{"formula": "ordered Hf₀.₅Ti₀.₅S₂(100) surface", "sg": "C2/m, monoclinic", "case": "2 S termination above HfTi, from the bulk band edges", "xc": "r2SCAN+rVV10", "IP [eV]": 6.4}
{"formula": "TlErS2", "sg": "R-3m", "case": "(10-110) surface, ending in S over TlEr, from the bulk band edges", "xc": "HSE06", "remark": "4f levels left out", "IP [eV]": 4.9}
{"formula": "SrYAgTe₃(001) surface", "sg": "Cmcm, orthorhombic", "case": "a half layer of SrAgTe termination above Te, from the bulk band edges", "xc": "HSE06", "IP [eV]": 5.1}
{"formula": "LaCuMnSe₃(100) surface", "sg": "P2₁/m, monoclinic", "case": "Se termination above Mn, Se and La, from the bulk band edges", "xc": "HSE06", "IP [eV]": 6.0}
{"formula": "Ba2CaMgAl2F14", "sg": "C2/c", "case": "(100) surface, ending in F over Ba, from the bulk band edges", "xc": "HSE06", "IP [eV]": 9.0}
{"formula": "Rb₃TiF₇(100) surface", "sg": "P4/mbm, tetragonal", "case": "Rb termination above F, from the bulk band edges", "xc": "r²SCAN", "IP [eV]": 6.4}
{"formula": "SRO(001) surface", "sg": "C2/m, monoclinic", "case": "Sr termination above O, from the bulk band edges", "xc": "HSE06", "IP [eV]": 5.9}
{"formula": "Ba₅V₅O₁₄(011̄1) surface", "sg": "P3̄m1, trigonal", "case": "Ba termination above Ba and O, from the bulk band edges", "xc": "HSE06", "IP [eV]": 1.6}
{"formula": "ZnSnAsP(011) surface", "sg": "I2₁2₁2₁, orthorhombic", "case": "a half layer of As termination above Zn, from the bulk band edges", "xc": "HSE06", "IP [eV]": 4.9}
{"formula": "tin monosulfide(100) surface", "sg": "P2₁2₁2₁, orthorhombic", "case": "Sn termination above Sn and S, from the bulk band edges", "xc": "HSE06", "IP [eV]": 5.4, "lab value": "SnS (orthorhombic (GeS-type, Pnma)): ionisation energy = 4.87 eV ((100) face, XPS secondary cut-off)"}
{"formula": "gallium(III) selenide(110) surface", "sg": "I4₁md, tetragonal", "case": "a half layer of Ga₂Se₂ termination above Se, from the bulk band edges", "xc": "HSE06", "IP [eV]": 6.0}
{"formula": "perovskite BaZrS3", "sg": "Pnma", "case": "(010) surface, ending in S over Zr, from the bulk band edges", "xc": "r2SCAN+rVV10", "IP [eV]": 6.4}
{"formula": "vanadium monosulfide(213̄0) surface", "sg": "P6₃/mmc, hexagonal", "case": "S termination above 2 V, S and S, from the bulk band edges", "xc": "HSE06", "IP [eV]": 5.4}
{"formula": "La₃InO₆(100) surface", "sg": "Cmc2₁, orthorhombic", "case": "a half layer of O termination above La, a half layer of O and LaInO₂, from the bulk band edges", "xc": "r²SCAN", "IP [eV]": 5.7}
{"formula": "AgAlTeSe", "sg": "Cc", "case": "(11-1) surface, ending in Ag over Se, from the bulk band edges", "xc": "HSE06", "IP [eV]": 5.8}
{"formula": "Ca₂BiVO₆(010) surface", "sg": "Cmc2₁, orthorhombic", "case": "a half layer of O termination above VO, from the bulk band edges", "xc": "r²SCAN", "IP [eV]": 6.9}